formula & space group & system & theory & remark & result & observed \\
\hline
ordered Fe$_{3}$Sn$_{0.5}$Si$_{0.5}$ & P4/mmm & in the ferromagnetic phase & r²SCAN-L & - & magnetic moment 1.58 μB per atom & - \\
In2Se3S2 & Cm & - & HSE06+D3(BJ) & - & calculated E$_{g}$^dir 1.843 eV & - \\
ordered TiSbTe$_{0.5}$Se$_{0.5}$ & Imm2 & pressurized to 1.5 GPa & DFT (PBEsol) & - & density of states within about 0.2 eV of the Fermi energy 0.189 states/eV per atom & - \\
BaZrO3 & I4/mcm & +2.25% shear strain between [100] and [001] & optPBE-vdW & doubtful: the result may have an error that comes from the set-up or the analysis & conduction-band effective mass 0.55 m_e & - \\
Ti2SiPTe2 & P-4m2 & - & r²SCAN+D3(BJ) & - & density ρ 5.699 g/cm^3; mean nearest-neighbour (NN) spacing 2.633 Å; lattice parameter along the a axis 3.506 Å; unit-cell edge length c 9.719 Å; avg. NN distance at the P site (8 neighbors) 2.535 Å & - \\
Cu$_{2}$CeK$_{2}$S$_{4}$ & C2/m & - & hybrid DFT (HSE06) & - & density ρ 3.873 g/cm^3; mean nearest-neighbour (NN) spacing 2.582 Å; lattice parameter along the a axis 14.36 Å; unit-cell edge length b 3.982 Å; unit-cell edge length c 7.546 Å; angle between the a and c axes of the conventional cell 109.7 ° & a = 14.32, b = 3.961, c = 7.496 Å (on the paper's own axes) \\
ordered MnSe$_{0.2}$Te$_{0.8}$ & I-4m2 & NSP calculation & mBEEF & doubtful: it includes the strain energy of another functional's geometry & total energy relative to the ferromagnetically initialized calculation 2454 meV per Mn atom & - \\
SnSSe & Pm & - & rev-vdW-DF2 & - & mean atomic volume 24.6 Å3/atom & - \\
NbTiCo10 & P312 & at 1.5 GPa & DFT (r2SCAN) & doubtful & magnetic moment 1.13 μB per atom & - \\
NiLa$_{2}$O$_{4}$ & I4/mmm & +3% strain applied along the [001] axis & DFT (r2SCAN) & not the ground state & magnetic moment 0.28 μB per atom & - \\
ordered Cd$_{0.75}$Hg$_{0.25}$S$_{0.5}$Te$_{0.5}$ & Pmm2 & - & PET-MAD-S 1.6 (machine-learned potential) & without LO-TO splitting & highest phonon wavenumber at q = 0 (without LO–TO splitting) 252 cm-1 & - \\
UPd2Sn2 & I4/mmm & - & PBEsol+SOC & - & calculated bandgap 0.00 eV & - \\